monoclinic AsSI [P2_1/c] by HSE06+D3 → theoretical VBM–CBM gap 2.5 eV
orthorhombic RbTaO2(OH)2 [Ama2] by DFT (r2SCAN) → ρ_calc 5.07 g/cm³, decomposition energy (negative if stable) 51 meV atom⁻¹, cohesive energy per atom 5.22 eV atom⁻¹
hexagonal Sr2PtZnGe2 [P-6m2] by r2SCAN+rVV10 → spin polarization of the current (negative for minority spin) 0.0 %, root mean square Fermi velocity 4.72 10⁵ m/s, smallest principal plasma frequency 0.93 eV, ρ_0λ 17.1 10⁻¹⁶ Ω m², ρλ figure of merit along the optimum axis 12.3 10⁻¹⁶ Ω m², product of bulk resistivity and mean free path along the least favourable axis 81.1 10⁻¹⁶ Ω m²
Tl2HfF6 [P-3m1] by DFT (r2SCAN) (remark: without LO-TO splitting) → highest optical phonon frequency at Γ 582 cm-1
tetragonal NaTlCr2O8 [I-4] by hybrid DFT (HSE06) → theoretical VBM–CBM gap 1.6 eV
trigonal CsLuMo2O8 [P-3m1] by DFT (r2SCAN) → ρ_calc 4.16 g/cm³, decomposition energy (negative if stable) 8 meV atom⁻¹, cohesive energy per atom 5.87 eV atom⁻¹
monoclinic Ca2(CN2)I2 [C2/m] by DFT (r2SCAN) → electronic part of the relative permittivity (ε_el) 3.45
hexagonal RbSr(CO3)F [P-6m2] by DFT (r2SCAN) → magnetic moment per atom 0.0 μB per atom
vulcanite CuTe [Pmmn] by DFT (r2SCAN) → mean atomic volume 24 Å3/atom; vs lab value: volume 22.45 Å³/atom (diffraction)
rhombohedral Te5I2 [R-3m] by vdW-DF-cx → formation enthalpy 0.0 eV atom⁻¹
SrBi2O4 [I4/mmm] by hybrid DFT (HSE06) → theoretical smallest direct band-gap energy E_g,dir 1.93 eV, ρ_calc 7.23 g/cm³, decomposition energy (negative if stable) 85 meV atom⁻¹; vs lab value: SrBi2O4 (C2/m): density 7.392 g/cm³ (from XRD lattice parameters)
SnCl3 [P312] by DFT (r2SCAN) → magnetic moment per atom 0.0 μB per atom
triclinic Ba4N7 [P-1] by r2SCAN+rVV10 → formation enthalpy -0.7 eV atom⁻¹
LiIO2F2 [Pnna] by DFT (r2SCAN) → ρ_calc 4.17 g/cm³, decomposition energy (negative if stable) -3 meV atom⁻¹, cohesive energy per atom 3.23 eV atom⁻¹
hexagonal ScB3C3 [P6_3/mcm] by r2SCAN+rVV10 → magnetic moment per atom 0.0 μB per atom
orthorhombic Mo2BC [Cmcm], compare: mixture by RPBE against the same mixture → RPBE energy relative to the mixture of competing phases 49 meV atom⁻¹
cubic Gd3MgH8 [Pm-3m] by DFT (r2SCAN) → theoretical VBM–CBM gap 0.0 eV
GeICl [P3m1] by r2SCAN+rVV10 → magnetic moment per atom 0.0 μB per atom
RbAg3Nb4O12 [C2/m] by DFT (r2SCAN) → theoretical VBM–CBM gap 2.3 eV
tetragonal Tl4Br3Cl [P4/mmm] by r2SCAN+rVV10 → theoretical VBM–CBM gap 2.2 eV
orthorhombic P2O3S2 [Pnn2] by hybrid DFT (HSE06) → theoretical VBM–CBM gap 5.7 eV
rhombohedral CaAcRuIr3 [R3m] by DFT-PBE → ρ_calc 13.50 g/cm³, decomposition energy (negative if stable) 75 meV atom⁻¹, cohesive energy per atom 6.08 eV atom⁻¹, electronic density of states at the Fermi level N(E_F) 0.99 per eV per atom
rhombohedral CsPbF3 [R3c] by DFT (r2SCAN) → mean atomic volume 22 Å3/atom; vs lab value: volume 21.84 Å³/atom (diffraction)
monoclinic PbCN2 [C2/m] by r2SCAN+rVV10 → magnetic moment per atom 0.0 μB per atom
YSn3As4 [I4/mmm] by DFT (r2SCAN) → mean atomic volume 24 Å3/atom
monoclinic IrICl2 [C2/m] by r2SCAN+rVV10 (remark: without LO-TO splitting) → highest optical phonon frequency at Γ 317 cm-1
cubic MgCu4In [F-43m] by DFT (r2SCAN) → electrical resistivity of a square nanowire 8 nm wide at room temperature (r2SCAN) 20.5 μΩ cm
monoclinic HgSeO2F [P2_1/c] by hybrid DFT (HSE06) → theoretical smallest direct band-gap energy E_g,dir 4.26 eV
InBr [P4/nmm] by hybrid DFT (HSE06) → theoretical VBM–CBM gap 1.5 eV; vs lab value: InBr (Cmcm): band gap 2.13 eV (an indirect exciton gap, at 2 K, by wavelength-modulated absorption, on a single crystal)
trigonal Li2ReRu2Rh3 [P3m1] by DFT (r2SCAN) → formation enthalpy -0.1 eV atom⁻¹
orthorhombic ReP [Pnma] by DFT (r2SCAN) → mean atomic volume 14 Å3/atom
orthorhombic Tl2Ba2O5 [Pnma] by DFT (r2SCAN) (remark: without LO-TO splitting) → highest optical phonon frequency at Γ 597 cm-1